Simulation summary

crystal	symmetry	system	measured	method	remark	result
AlB2PAs2	P3m1	-	-	DFT (PBEsol)	-	electron effective mass 0.35 m₀
Pb2ZrHfO6	P4/mmm	on the lattice of Pb2ZrTiO6	-	DFT (PBEsol)	-	average distance from each atom to its closest neighbor 2.177 Å; average Hf-site bond length (6 nearest neighbors) 2.011 Å
CuNiAl	Pmmm, no. 47	-	-	DFT (PBEsol)	-	near-Fermi-level density of states (DOS, window half-width ≈ 0.2 eV) 0.425 states/eV per atom; avg. Fermi velocity vF 6.310 10⁵ m/s; Hill-averaged shear modulus GH 53.47 GPa; polycrystalline Young's modulus (Hill) 140.9 GPa; polycrystalline Poisson's ratio ν (Hill average) 0.318; longitudinal sound speed in the polycrystalline material 5.811 km/s
Sr3CaNi2O6	Cm, no. 8	-	-	PBE+U	-	cell volume per atom 14.4 Å³ per atom
Cs2RbYCl6	Fm-3m, no. 225	-	-	WC	doubtful	directionally averaged hole effective mass (harmonic mean) 2.574 m₀
YH2F	P4/mmm	at 3 GPa	-	DFT (PBEsol)	-	calculated band gap 2.14 eV
wurtzite InSb	-	-	-	DFT (PBE)	-	lowest optical phonon frequency at Γ (imaginary shown as negative) 25.16 1/cm
BaMo6S8	R-3, no. 148	(0001) biaxial strain, ε = +0.8%	unstrained BaMo6S8 (R-3): volume 19.54 Å³/atom (177 K, diffraction)	DFT (PBEsol)	-	cell volume per atom 19.2 Å³ per atom
CsPbBr2Cl	P4/mmm, no. 123	+2% biaxial strain in (110), no Poisson relaxation	-	AM05	-	lowest optical phonon frequency at Γ (imaginary shown as negative) -34.45 1/cm
Ca3Ru2S7	C2/m, no. 12	P = 1 GPa	-	DFT (PBEsol)	-	unit-cell edge length a 5.914 Å; b-axis length 6.331 Å; unit-cell edge length c 12.76 Å; ρ 3.887 g/cc; average distance from each atom to its closest neighbor 2.423 Å; average distance from the Ca site to the atoms in its nearest-neighbour shell 3.215 Å
ordered Sn0.4Ge0.6S	C2/m, no. 12	-	-	DFT (PBEsol)	-	cell volume per atom 20.9 Å³ per atom
MoSi2-type Hf2Cu	-	-	-	DFT (PBE)	doubtful: it includes the strain energy of another functional's geometry	formation energy from the elements -0.16 eV atom⁻¹
SnWO5	Amm2	-	-	SevenNet-l3i5 (machine-learned potential)	-	cell volume per atom 14.6 Å³ per atom
CoZn	P-6m2, no. 187	+2.25% biaxial strain in (0001), no Poisson relaxation	-	DFT (PBEsol)	-	net magnetization 0.64 μB/atom
WMoSi4	C2/m	-1% biaxial strain in the (001) plane	-	DFT (PBEsol)	-	cell volume per atom 13.1 Å³ per atom
In5SbSe9	-	atomically thin sheet	-	PET-OMAD-S (machine-learned potential)	-	formation energy from the elements -0.44 eV atom⁻¹